DFT results

When CdPb4Te5 [I4/mmm, #139] is calculated with GFN1-xTB (tight binding) (remark: without LO-TO splitting), the highest zone-center phonon is 152 cm⁻¹.

When ordered Mg0.25Cd0.75Te [P3m1, #156] is calculated with r2SCAN meta-GGA, the lowest optical phonon at the zone centre (negative if imaginary) is 24.39 cm⁻¹, the mean electronic relative permittivity is 6.624 and the long-wavelength refractive index (mean over directions) is 2.574.

When CdPb3S2Se2 [R3m, #160] (uniaxially strained by -4.5% along [11-20], zero transverse strain) is calculated with PET-OMAD-S (machine-learned potential), the lowest optical phonon at the zone centre (negative if imaginary) is 41.47 cm⁻¹.

We ran vdW-DF3-opt2 on CH4 [I-43m, #217] (at 1 gigapascals) and found that its computed band gap is 7.81 eV.

When Ti2WAl [P4/mmm] is calculated with DFT-LDA (remark: without LO-TO splitting), the highest zone-center phonon is 320 cm⁻¹.

When MoN2 [P-6m2, #187] is calculated with r2SCAN meta-GGA (remark: without LO-TO splitting), the highest zone-center phonon is 1086 cm⁻¹.

When AgMgZn2 [I4/mmm, #139] is calculated with GGA-PBEsol (remark: without LO-TO splitting), the highest zone-center phonon is 254 cm⁻¹.

When Cu2LiS3SeV [Cm, #8] is calculated with GGA-PBEsol (remark: doubtful), the hole mass (harmonic mean over directions) is 0.781 m_e.

We ran GGA-PBEsol on NbTa2 [P4/nmm, #129] and found that its bulk modulus is 199 GPa.

We ran GGA-PBEsol on Al2BiP [Pmc21, #26] and found that its volume is 25.5 Å³ per atom.

When ordered Cd0.5Zn0.5In2O4 [F-43m, #216] is calculated with GGA-PBEsol, the Poisson's ratio (Hill average) is 0.343, the longitudinal speed of sound in a polycrystal is 5.571 km/s, the transverse speed of sound in a polycrystal is 2.723 km/s and the elastic Debye temperature is 384.4 K.

When ordered Ge0.25Si0.75 [P-4m2, #115] (under +4.5% shear between [100] and [001]) is calculated with MN15, the computed band gap is 1.77 eV.

Measurements on O4SrY2 (Pnma) find a volume of 14.58 Å³/atom (diffraction). We ran GGA-PBEsol on O4SrY2 [Pnma, #62] and found that its volume is 14.3 Å³ per atom.

When CaS4Zn3 [Amm2, #38] is calculated with r²SCAN-L, the formation energy is -1.14 eV per atom.

When La3Y2Si2O12 [C2/m] is calculated with GGA-PBEsol, the transverse speed of sound in a polycrystal is 3.361 km/s and the elastic Debye temperature is 474.1 K.

Experimentally, unstrained MoNiO4 (P2/c) has a highest zone-centre phonon of 852 cm⁻¹ (polycrystal, 295 K, Raman spectroscopy). We ran r2SCAN meta-GGA on wolframite-type MoNiO4 [P2/c, #13] (uniaxial strain ∥ [100]: -2.4%) (remark: not the ground state; without LO-TO splitting) and found that its highest zone-center phonon is 847 cm⁻¹.

When CN5Nb5Ti [P3m1, #156] is calculated with WC, the density of states within about 0.4 eV of the Fermi level is 0.430 states/eV per atom.

We ran r2SCAN meta-GGA on AgAuLi2S4Sn [I222, #23] and found that its volume is 21.9 Å³ per atom.

In the lab, unstrained YSF (P63/mmc) shows a volume of 19.75 Å³/atom (diffraction). When YSF [Pnma] (-3% biaxial strain in the (001) plane) is calculated with PET-MAD-S 1.6 (machine-learned potential), the volume is 19.5 Å³ per atom.

When CsScSe2 [P-3m1, #164] is calculated with r2SCAN meta-GGA, the density is 4.707 g/cm³, the mean distance to the nearest neighbour is 2.965 Å, the lattice constant a is 4.031 Å, the lattice constant c is 8.416 Å and the mean distance from the Cs site to its 6 nearest neighbours is 3.587 Å.

We ran HSE06 hybrid DFT on SiV6W [Pm-3, #200] and found that its bulk modulus is 220 GPa.

We ran HSE06 hybrid DFT on Al5TaTi2 [Pmmm, #47] (remark: without LO-TO splitting) and found that its highest zone-center phonon is 358 cm⁻¹.

When AlBiSe [P21/m, #11] (uniaxial strain ∥ [010]: +2.4%) is calculated with r²SCAN+D3(BJ) (remark: without LO-TO splitting), the highest zone-center phonon is 388 cm⁻¹.

Experimentally, unstrained KO3Ta (Pm-3m) has a highest zone-centre phonon of 543 cm⁻¹ (powder, 300 K, infrared reflectivity). We ran GGA-PBEsol on perovskite KO3Ta (uniaxial strain ∥ [111]: +2%) (remark: without LO-TO splitting) and found that its highest zone-center phonon is 532 cm⁻¹.

We ran GGA-PBEsol on C4LaY [Cmmm, #65] and found that its volume is 15.1 Å³ per atom.

When AsBiLa3Sb [C2/c, #15] (at 2 gigapascals) is calculated with DFT-LDA, the volume is 30.9 Å³ per atom.

We ran rSCAN on IrLaPt [P-6m2, #187] and found that its density of states within about 0.2 eV of the Fermi level is 0.371 states/eV per atom and its mean Fermi velocity is 2.176 10⁵ m/s.

We ran r2SCAN meta-GGA on Mg5SSe4 [Immm] (+1.2% uniaxial strain along [010]) and found that its computed band gap is 2.45 eV.

We ran GGA-PBEsol on Ba2O3Zn [Pnma, #62] and found that its hole mass (harmonic mean over directions) is 1.413 m_e, its shear modulus (Hill average) is 38.74 GPa, its Young's modulus (Hill average) is 99.54 GPa, its Poisson's ratio (Hill average) is 0.285 and its longitudinal speed of sound in a polycrystal is 4.468 km/s.

We ran r²SCAN+D3(BJ) on Au4H4S3Se [Cm, #8] and found that its volume is 18.6 Å³ per atom.

We ran PET-OMat-S (machine-learned potential) on Al2B2As3P [Pm] and found that its bulk modulus is 93 GPa.

When ordered CaIn0.5Ga0.5N [P4mm, #99] (at 3 gigapascals) is calculated with GGA-PBEsol, the density of states within about 0.2 eV of the Fermi level is 0.137 states/eV per atom.